DFT results

Within LAK, Ti3CN2 (P-3m1) (remark: doubtful: it includes the strain energy of another functional's geometry) is found to have a heat of formation of -1.55 eV atom⁻¹.
Re2S3Se (P-3m1) was studied in optB88-vdW (remark: doubtful: it includes the strain energy of another functional's geometry), where its heat of formation equals -0.37 eV atom⁻¹.
Within MACE-MPA-0 (machine-learned potential), Co1 Fe2 Mn1 (R-3m) is found to have a heat of formation of 0.06 eV atom⁻¹.
Within DFT (LDA), ordered In0.4Ga0.2Al0.4As (Imm2) is found to have a heat of formation of -0.34 eV atom⁻¹.
Co1 Ge4 Ni1 Ru2 (R-3m) was studied in DFT-PBEsol, where its heat of formation equals -0.10 eV atom⁻¹.
Cd1 O3 Sn2 (P2_1/m) was studied in DFT-PBE, where its heat of formation equals -1.10 eV atom⁻¹.
Mo1 N4 Nb2 Zr1 (Cm) was studied in MACE-MPA-0 (machine-learned potential), where its heat of formation equals -0.91 eV atom⁻¹.
Al1 Ir1 (R-3m) was studied in MACE-MPA-0 (machine-learned potential), where its heat of formation equals -0.63 eV atom⁻¹. When Al1 Ir1 (Pm-3m) is measured, the formation enthalpy is -185.5 kJ/mol (powder, direct synthesis calorimetry).